| Formula | Symmetry | Case | Functional | Result | observed |
|---|---|---|---|---|---|
| LuRuB₂ | No. 62 | - | DFT-PBEsol | magnetization M 0.00 Bohr magnetons per atom | - |
| Zr2ZnGa2 | P4/mbm | (111) surface | DFT (r2SCAN) | surface formation energy 1.82 J/m² | - |
| Sb₃Te₂ | No. 166 | (011̄2) slab | r2SCAN+rVV10 | surface formation energy 0.29 J/m² | - |
| ordered Hf₀.₅Ti₀.₅C | No. 166 | (101̄4) slab | DFT (r2SCAN) | surface formation energy 1.77 J/m² | - |
| Co₂GaGe₂ | No. 164 | - | DFT (r2SCAN) | bulk modulus K 154 GPa | - |
| TiPtAl | P63/mmc | (11-24) surface | DFT (r2SCAN) | surface formation energy 1.79 J/m² | - |
| Cu₂MoO₅ | No. 12 | - | TASK | computed electronic band gap 0.91 eV | - |
| CeTh2B6C3 | R-3m | - | DFT (r2SCAN) | mass per unit volume 7.89 g/cm³; decomposition energy (negative if stable) 3 meV/atom; atomization energy per atom 6.91 eV atom⁻¹; DOS at EF 0.35 per eV per atom | - |
| V₃W | No. 65 | - | DFT (r2SCAN) | atomic volume 13.9 Å³/atom | - |
| ordered Cd₀.₂₅Zn₀.₇₅O | No. 156 | - | HISS | computed bandgap energy Eg from HISS 2.51 eV; computed difference between the lowest direct and fundamental band gaps (E_dir − Eg) in HISS 0.00 eV | Cd0.25Zn0.75O (alloy, P63mc): band gap 2.46 eV (film, near-band-edge luminescence) |
| tristrontium aluminate (Sr₃Al₂O₆) | No. 139 | - | hybrid DFT (HSE06) | formation energy -2.98 eV atom⁻¹ | Sr3Al2O6 (Pa-3): formation enthalpy -3544.7 kJ/mol (298 K) |
| MgZn3O4 | Cm | - | DFT (r2SCAN) | r2SCAN-calculated ε_inf 3.80 | - |
| bismuth arsenate (BiAsO₄) | No. 141 | (1 0 1) slab | DFT (r2SCAN) | surface formation energy 0.49 J/m² | - |
| W₃Al₂Si₄ | No. 5 | (1 3 1) slab | DFT (r2SCAN) | surface formation energy 2.22 J/m² | - |
| cubic double perovskite Sr₂CrTaO₆ | - | (2 1 0) slab | r2SCAN+U | surface formation energy 1.70 J/m² | - |
| InGaBi2 | I-42d | (001) surface | r2SCAN+rVV10 | surface formation energy 0.55 J/m² | - |
| Ga₂Ti₅N₃ | No. 166 | (011̄8) slab | DFT (r2SCAN) | E_vac − EF 3.43 eV | - |
| TeS₄O₁₄ | No. 14 | - | r2SCAN+rVV10 | formation energy -1.21 eV atom⁻¹ | - |
| ScNbO4 | C2/m | (001) surface, slab: large | DFT (r2SCAN) | adsorption energy of H₂O calculated with the r²SCAN functional -0.70 eV; adsorption energy of NH₃ calculated with the r²SCAN functional -0.77 eV; r²SCAN relative adsorption energy ΔΔE_ads(H₂O − NH₃) 0.070 eV | - |
| PbAc₂I₂ | No. 164 | - | r2SCAN+rVV10 | shear elastic modulus 12 GPa; tensile modulus 29 GPa | - |
| CeHf3O8 | P1 | - | DFT (r2SCAN) | bulk modulus K 211 GPa | - |
| stannite Cu₂HgSiTe₄ | No. 121 | (0 0 1) slab | r2SCAN+rVV10 | surface formation energy 0.45 J/m² | - |
| potassium zirconate (K₂ZrO₃) | No. 62 | - | hybrid DFT (HSE06) | computed Eg (direct) 5.29 eV; computed band gap with SOC 5.29 eV | - |
| Zn₃Bi₄Sb₂ | No. 2 | (0 1 0) slab | DFT-PBEsol | E_vac − EF 4.12 eV | - |